- ZnHf(BO3)2 (space group R-3): r2SCAN+rVV10 bulk modulus 173 GPa
- strontium zirconium selenide (space group Pnma): a search for surface states (r2SCAN+rVV10) computed semilocal surface band gap 0.39 eV
- Ag6Pd (space group R-3m), (10-11)-oriented surface: PBEsol work function 4.4 eV
- Ge7Ir3 (space group Im-3m): r²SCAN computed band gap 0.0 eV; vs measured: band gap = 0 eV (a metal, no gap)
- ordered CdTe0.25Se0.75 (space group I-42m), start: r²SCAN: G0W0@r2SCAN least direct gap by G0W0 from r2SCAN 1.62 eV, excess of the least direct gap over the band gap by G0W0 from r2SCAN 0.00 eV
- sphalerite-type cadmium selenide, H in an interstitial position: a hydrogen-like model (on r2SCAN's band mass) (remark: a hydrogen-like estimate) defect's donor level, below the conduction-band bottom 0.01 eV, defect's deepest level, from the nearer band edge 0.01 eV
- Cu2In2S5Zn (space group C2221): r2SCAN+rVV10 volume 21 Å³ per atom
- strontium thioaluminate (space group Cccm): an optimally tuned hybrid (PBE-based, with a spin-orbit correction) computed excess of the least direct gap over the band gap, by the optimally tuned hybrid 0.02 eV
- HfMnSb2 (space group P-3m1): r²SCAN formation energy -0.4 eV per atom
- titanium mononitride: PBEsol density 5.53 g/cm³, energy above competing phases -76 meV/atom, states at Fermi level 0.40 per eV per atom; vs measured: density = 5.4 g/cm³ (cubic, 293 K)
- La4O9Zn3 (space group Pnma): r²SCAN elongation of the equilibrium shape 1.05, flatness of the equilibrium shape 1.059, share of the equilibrium shape on its main form of face 28 %, mean surface energy of the equilibrium shape 1.05 J/m², formation energy of a 5 nm particle -2.743 eV per atom, sphericity of the equilibrium shape 0.94
- Co6HeNb4Si2 (space group Amm2), no spin: r²SCAN volume 12 Å³ per atom
- Mg5Se4S (space group R-3m): r2SCAN+rVV10 density 3.96 g/cm³, cohesive energy 3.81 eV/atom
- Ge2O7Ta2 (space group Cmc21): HSE06 computed band gap 3.1 eV
- Au2Pd8Te (space group C2/m): r²SCAN computed band gap 0.0 eV
- LaPb2Bi2 (space group R-3m): r²SCAN volume 36 Å³ per atom
- Cu2O4Si (space group I41/amd): r²SCAN shear modulus 56 GPa, Young's modulus 144 GPa
- FeCo4Ga (space group C2/m): r²SCAN largest atomic moment 3.01 μB, magnetisation 1.67 T, size of the spin polarisation at Fermi level 57 %, lead of parallel spins over the best other order 52 meV per magnetic atom
- BaO4Pb3 (space group P-62c): DD-r2SCANH with spin-orbit coupling excess of the least direct gap over the band gap by DD-r2SCANH 0.00 eV
- Hg3S2Te (space group Cc), (021)-oriented surface: r²SCAN surface energy 0.3 J/m²
- As2Hg (space group P-3m1): r2SCAN+D4 bulk modulus 25 GPa
- O6SbScZn2 (space group R3): the study of doping limits (r2SCAN, against HSE06's band edges) p-type doping limit above the valence-band top 2.04 eV, n-type doping limit below the conduction-band bottom 1.12 eV
- sodium niobium oxide (space group R3c): r²SCAN volume 12 Å³ per atom; vs measured: volume = 11.93 Å³/atom (84 K, diffraction)
- Mg3MoO6 (space group R3): r²SCAN depth of the self-trapped hole's level 2.09 eV, hole self-trapping energy 0.899 eV